Simulation summary

[HSE] ZrTiFe2Ir2Al2 (space group P-4m2, #115): calculated largest spacing between adjacent energy levels near the Fermi level = 1.620 eV, calculated highest occupied to lowest unoccupied eigenvalue gap = 1.620 eV
[GGA-PBEsol] Bi2Si3O9 (space group P63/m, #176), Bi-site Gd, 1 out of 4: calculated largest spacing between adjacent energy levels near the Fermi level = 3.030 eV, calculated highest occupied to lowest unoccupied eigenvalue gap = 3.030 eV
[HISS] Be2Zn5S4Se3 (space group R3m, #160): calculated largest spacing between adjacent energy levels near the Fermi level = 3.615 eV, calculated highest occupied to lowest unoccupied eigenvalue gap = 3.615 eV
[r2SCAN+rVV10] Sr2AsCl (space group R-3m, #166), neutral antisite As on the Cl sublattice, calculated in a cell of 28 atoms (remark: doubtful: the moment doesn't fit the electron count, so bands are partly filled on this k-mesh): calculated largest spacing between adjacent energy levels near the Fermi level = 1.219 eV, calculated highest occupied to lowest unoccupied eigenvalue gap = 0.000 eV
[r2SCAN+D3(BJ)] Na2SrO2 (space group P-3m1, #164), Sr-site Y, 1 out of 6: calculated largest spacing between adjacent energy levels near the Fermi level = 3.021 eV, calculated highest occupied to lowest unoccupied eigenvalue gap = 0.000 eV
[r2SCAN+rVV10] Fr2AgInCl6 (space group Fm-3m, #225), In-site Pb, 1 out of 4: calculated largest spacing between adjacent energy levels near the Fermi level = 2.223 eV, calculated highest occupied to lowest unoccupied eigenvalue gap = 0.000 eV
[HSE] P2WO8 (space group P-1, #2), O-site S (site 4 of 6), 1 out of 32: calculated largest spacing between adjacent energy levels near the Fermi level = 3.047 eV, calculated highest occupied to lowest unoccupied eigenvalue gap = 3.047 eV
[r²SCAN] Cd5Zn3Se2Te6 (space group R3m, #160), neutral Zn monovacancy (next to 3 Se and 1 Te), calculated in a cell of 48 atoms: calculated largest spacing between adjacent energy levels near the Fermi level = 1.155 eV, calculated highest occupied to lowest unoccupied eigenvalue gap = 0.000 eV
[HISS+SOC] BaLaNO (space group Pmc21, #26), N-site P, doped with 25% phosphorus: calculated largest spacing between adjacent energy levels near the Fermi level = 2.468 eV, calculated highest occupied to lowest unoccupied eigenvalue gap = 2.468 eV
[HSE] CdHgZn2S4 (space group Pm, #6), Cd-site Ga, 1 out of 4: calculated largest spacing between adjacent energy levels near the Fermi level = 1.734 eV, calculated highest occupied to lowest unoccupied eigenvalue gap = 0.000 eV
[vdW-DF2] RbLiCrO4 (space group P63), Zn substituting for Li, 1 in 6: calculated largest spacing between adjacent energy levels near the Fermi level = 2.750 eV, calculated highest occupied to lowest unoccupied eigenvalue gap = 0.000 eV
[TASK] BaAgSF (space group P4/nmm, #129): calculated largest spacing between adjacent energy levels near the Fermi level = 2.623 eV, calculated highest occupied to lowest unoccupied eigenvalue gap = 2.623 eV
[HSE] MgZn3S2Se2 (space group P3m1, #156), S-site Te (site 2 of 4), 1 out of 12: calculated largest spacing between adjacent energy levels near the Fermi level = 2.531 eV, calculated highest occupied to lowest unoccupied eigenvalue gap = 2.531 eV
[r²SCAN] RbH (space group Pm-3m), neutral H vacancy, 32-atom cell: calculated largest spacing between adjacent energy levels near the Fermi level = 1.911 eV, calculated highest occupied to lowest unoccupied eigenvalue gap = 0.881 eV; vs measured: undoped RbH (Fm-3m): band gap 4.91 eV (powder, optical transmission)
[HSE06+D3(BJ)] CaP2O4H4 (space group C2/c, #15): calculated largest spacing between adjacent energy levels near the Fermi level = 7.104 eV, calculated highest occupied to lowest unoccupied eigenvalue gap = 7.104 eV
[DD-RSH-CAM] Cs2KCrBr6 (space group Fm-3m, #225), neutral Cs monovacancy, calculated in a cell of 30 atoms (remark: doubtful: the moment doesn't fit the electron count, so bands are partly filled on this k-mesh): calculated largest spacing between adjacent energy levels near the Fermi level = 3.724 eV, calculated highest occupied to lowest unoccupied eigenvalue gap = 0.000 eV, net spin magnetization integrated over the cell = 8.5 Bohr magnetons, highest spin magnetic moment among all atomic sites = 3.025 Bohr magnetons
[TASK] ScInAlN3 (space group C2/c), neutral Al-on-In antisite, 36-atom cell: calculated largest spacing between adjacent energy levels near the Fermi level = 2.877 eV, calculated highest occupied to lowest unoccupied eigenvalue gap = 2.877 eV
[HISS] RbCrCl3 (space group P-1, #2) (remark: not the ground state): calculated largest spacing between adjacent energy levels near the Fermi level = 4.253 eV, calculated highest occupied to lowest unoccupied eigenvalue gap = 4.253 eV, highest spin magnetic moment among all atomic sites = 3.624 Bohr magnetons
[HSE] Ga3Al5PAs7 (space group Pm): calculated largest spacing between adjacent energy levels near the Fermi level = 1.987 eV, calculated highest occupied to lowest unoccupied eigenvalue gap = 1.987 eV
[HSE] CuSbS2 (space group P-1), neutral S vacancy (4-fold site), 32-atom cell: calculated largest spacing between adjacent energy levels near the Fermi level = 1.367 eV, calculated highest occupied to lowest unoccupied eigenvalue gap = 1.367 eV; vs measured: CuSbS2 (Pnma): optical gap 1.4 eV (taken as an indirect edge, at an unstated temperature, by diffuse reflectance, on a powder)
[TM] Ga4Al2P3As3 (space group P-4m2, #115), Ga-site In (site 1 of 2), 1 out of 16: calculated largest spacing between adjacent energy levels near the Fermi level = 1.220 eV, calculated highest occupied to lowest unoccupied eigenvalue gap = 1.220 eV
[r2SCANh] AgCoF4 (space group Cmmm) (remark: not the ground state): calculated largest spacing between adjacent energy levels near the Fermi level = 1.245 eV, calculated highest occupied to lowest unoccupied eigenvalue gap = 1.245 eV, highest spin magnetic moment among all atomic sites = 3.234 Bohr magnetons
[RS-DDH] Al2SiO5 (space group Pnnm, #58), O-site C (site 4 of 4), 1 out of 20 (remark: doubtful): calculated largest spacing between adjacent energy levels near the Fermi level = 4.369 eV; vs measured: undoped Al2SiO5 (andalusite, Pnnm): band gap 9.2 eV (300 K, normal-incidence specular reflectance)
[DD-PBE0] Ge2S3Se (space group Cm), I substituting for Se, 16.7% I: calculated largest spacing between adjacent energy levels near the Fermi level = 1.633 eV, calculated highest occupied to lowest unoccupied eigenvalue gap = 1.040 eV, net spin magnetization integrated over the cell = 1 Bohr magnetons, highest spin magnetic moment among all atomic sites = 0.129 Bohr magnetons